First-principles data

Ba2BiSbO2Te3 (Cm)
functional: DFT (r2SCAN)
volume: 30.4 Å^3/atom

Ti3TaAl2C2 (P3m1)
functional: hybrid DFT (HSE06)
volume: 13.8 Å^3/atom

hexagonal W2AlC (#194)
functional: hybrid DFT (HSE06)
volume: 13.1 Å^3/atom

tetragonal ordered Si0.25Ge0.75O2 (#81)
functional: DFT (r2SCAN)
volume: 15.6 Å^3/atom

Sb4Se3 (R-3m), at 1 GPa
functional: PET-OMat-S+D3(BJ) (machine-learned potential)
volume: 26.7 Å^3/atom

trigonal CdHgZn4Te6 (#156)
functional: DFT (LDA)
volume: 30.0 Å^3/atom

tetragonal Be4CdTe5 (#119)
functional: DFT (LDA)
volume: 23.7 Å^3/atom

tetragonal LuSc3Zn2In2 (#107)
functional: hybrid DFT (HSE06)
volume: 21.2 Å^3/atom

hcp Ru, uniaxially strained by -2% along [1-100]
functional: AM05
volume: 13.0 Å^3/atom
experiment: unstrained Ru (P63/mmc): volume 13.57 Å³/atom (diffraction)

tetragonal TiCu2Sn (#139)
functional: DFT-PBEsol
volume: 15.0 Å^3/atom

Zr2Sn3S4Se6 (P3m1)
functional: r2SCAN+D3(BJ)
volume: 24.7 Å^3/atom

CuBr3 (R-3m)
functional: DFT (r2SCAN)
volume: 26.3 Å^3/atom

orthorhombic Sr2AgAuCu2Si4 (#21)
functional: MACE-MPA-0 (machine-learned potential)
volume: 19.1 Å^3/atom

monoclinic ordered ZnSe0.75Te0.25 (#8)
functional: Stillinger-Weber (force field)
volume: 24.3 Å^3/atom

monoclinic CaIn4Bi2 (#12)
functional: vdW-DF3-opt2
volume: 28.2 Å^3/atom

trigonal SiP (#164), (0001)-plane biaxial strain: -2%
functional: optB88-vdW
volume: 20.7 Å^3/atom
experiment: unstrained SiP (Cmc21): volume 20.64 Å³/atom (293 K, diffraction)